* orthorhombic B2 Co3 Pd1 (No. 42), +3% [001] uniaxial strain: GGA-PBEsol magnetic moment 0.47 μB per atom
* rhombohedral Ni1 O1 (No. 166), (112̄0) biaxial strain, ε = +1%: GGA-PBEsol (remark: doubtful) electron effective mass 0.92 electron masses
* MoWS4 (P-6m2), at 1 GPa: rSCAN theoretical band gap 0.83 eV; vs measured: MoWS4 (alloy, P63/mmc) at ambient pressure: band gap = 1.4 eV (photoluminescence at ambient conditions)
* Mo1 S1 Se1, two-dimensional crystal, +1.2% uniaxial strain along the shortest lattice vector: GGA-PBE (remark: doubtful) electron affinity 3.80 eV